Simulation summary

| compound | space group | system | method | remark | result | experimental value |
|---|---|---|---|---|---|---|
| Mo₃Cu | Pm3̄n | - | hybrid DFT (HSE06) | doubtful: the average over energy may be far from the value at the Fermi level itself, and can even change the other way | DOS near EF (about ±0.2 eV) 0.693 states/eV per atom | - |
| ZrTi₂S₂Se₄ | C2 | - | r2SCAN+rVV10 | - | bulk modulus B 36 GPa | - |
| ZrTiB₄ | P6/mmm | - | DFT-PBEsol | - | 300 K lattice-scattering resistivity in the basal plane 4.970 uOhm cm; electron-phonon coupling parameter 0.107; mean free path of electrons at 300 K 44.49 nm | - |
| InAl₃Sb₄ | P4̄m2 | - | SCAN | - | mean atomic volume 31 Å³ per atom | - |
| CdAlSiN₃ | P2₁ | -1.5% biaxial strain in the (100) plane | MGGAC | - | calculated minimum direct energy gap 3.746 eV | - |
| V₂MoS₅Te | P3m1 | - | HSE06+D3(BJ) | - | net magnetic moment μ 0.2 Bohr magnetons per atom | - |
| AlRu | P4/mmm | - | r2SCAN+SOC | - | calculated energy gap 0.0 eV | AlRu (Pm-3m): band gap = 0 eV (metallic, no gap) |
| V4AgAlC2 | P-6m2 | - | DFT (r2SCAN) | - | formation energy from the elements -0.5 eV atom⁻¹ | - |
| Zr₆RuAlC₄ | P6̄m2 | - | LAK | - | DOS near EF (about ±0.4 eV) 0.330 states/eV per atom | - |
| NbO₂ | P4₂/mnm | on the lattice of TiO2 | DFT-PBEsol | - | DOS near EF (about ±0.2 eV) 0.576 states/eV per atom | - |
| L12 Ni3Fe | Pm-3m | -2% uniaxial strain along [110] | DFT-PBEsol | without LO-TO splitting | top zone-centre optical mode 303 cm⁻¹ | - |
| Sc2ZnSnO6 | R3 | - | DFT-PBEsol | - | electron effective mass 0.44 m0 | - |
| Heusler MnCo2Si | Fm-3m | -0.5% biaxial strain in the (001) plane | hybrid DFT (HSE06) | - | net magnetic moment μ 1.3 Bohr magnetons per atom | unstrained MnCo2Si (Fm-3m): saturation moment per atom = 1.225 μB |
| RhPtZnCd | Pmmm | - | AM05 | doubtful | average Fermi velocity 6.313 10⁵ m/s | - |
| Pb6S5 | C2/m | - | mBEEF | - | DOS near EF (about ±0.4 eV) 0.135 states/eV per atom | - |
| Cs₂Na₂SeTe | P4mm | - | DFT-PBEsol | without LO-TO splitting | top zone-centre optical mode 180 cm⁻¹ | - |
| ZrTe₂S₆ | C2/m | - | DFT (LDA) | - | calculated energy gap 0.9 eV | - |
| MgAg2Al2 | C2/m | at 4.5 GPa | DFT (r2SCAN) | - | mean atomic volume 17 Å³ per atom | - |
| Cs₃Cl₂Br | P3̄m1 | - | r2SCAN0 | - | calculated minimum direct energy gap 6.638 eV | - |
| Cu₂InAlS₄ | I4̄ | - | hybrid DFT (HSE06) | - | calculated energy gap 2.1 eV | - |
| B₂NP | P4̄m2 | +3% biaxial strain in the (110) plane | RS-DDH | - | calculated minimum direct energy gap 2.075 eV | - |
| MgZn4S5 | R-3m | - | DFT-PBEsol | doubtful: the gap is so narrow that the bands may be crossed or inverted | calculated energy gap 0.1 eV | - |
| YFeB₂O₆ | R3̄ | - | PET-OMat-S (machine-learned potential) | not the ground state; without LO-TO splitting | top zone-centre optical mode 1192 cm⁻¹ | - |
| Sn₃GeSi₆ | R3m | - | DFT-PBEsol | - | lowest zone-centre optic mode frequency (negative when imaginary) 39.46 cm⁻¹ | - |
| Fr2Li3I2Br3 | C2/m | - | PET-MAD-S 1.6+D3(BJ) (machine-learned potential) | doubtful: the cell and its end members may not have kept one structure | excess enthalpy over a mechanical mixture of C2/m Fr₂Li₃I₅ and C2/m Fr₂Li₃Br₅ 3.063 meV per atom | - |
| TaVO₅ | P1̄ | - | PBE0 | - | frequency of the highest optical mode at Γ in the computed cell 1006 cm⁻¹; excess enthalpy over a mechanical mixture of C2/c Ta₂O₅ and C2/c V₂O₅ 23.07 meV per atom | - |
| CaMgTl2BrCl5 | P1 | at 2 GPa | DFT (r2SCAN) | without LO-TO splitting | top zone-centre optical mode 315 cm⁻¹ | - |
| VS₂IBr | P1̄ | - | r2SCAN+D3(BJ)-ATM | - | electron effective mass 1.54 m0 | - |
| SnZn₃Se₄ | R3m | - | DFT (r2SCAN) | - | mean atomic volume 26 Å³ per atom | - |
| In3Al2P2As3 | R3m | - | hybrid DFT (HSE06) | - | calculated minimum direct energy gap 1.235 eV | - |
| Cu₂CdSiSe₂Te₂ | C2 | - | evGW0@r2SCAN | - | calculated energy gap 0.9 eV | - |
| Zn₃In₃As₂PTe₃ | Cm | - | hybrid DFT (HSE06) | - | D_calc 5.404 g/cc; average nearest-neighbor distance 2.516 Å; a 7.453 Å; unit-cell parameter b 12.91 Å; lattice constant c 7.477 Å; β (conventional cell) 109.4 deg | - |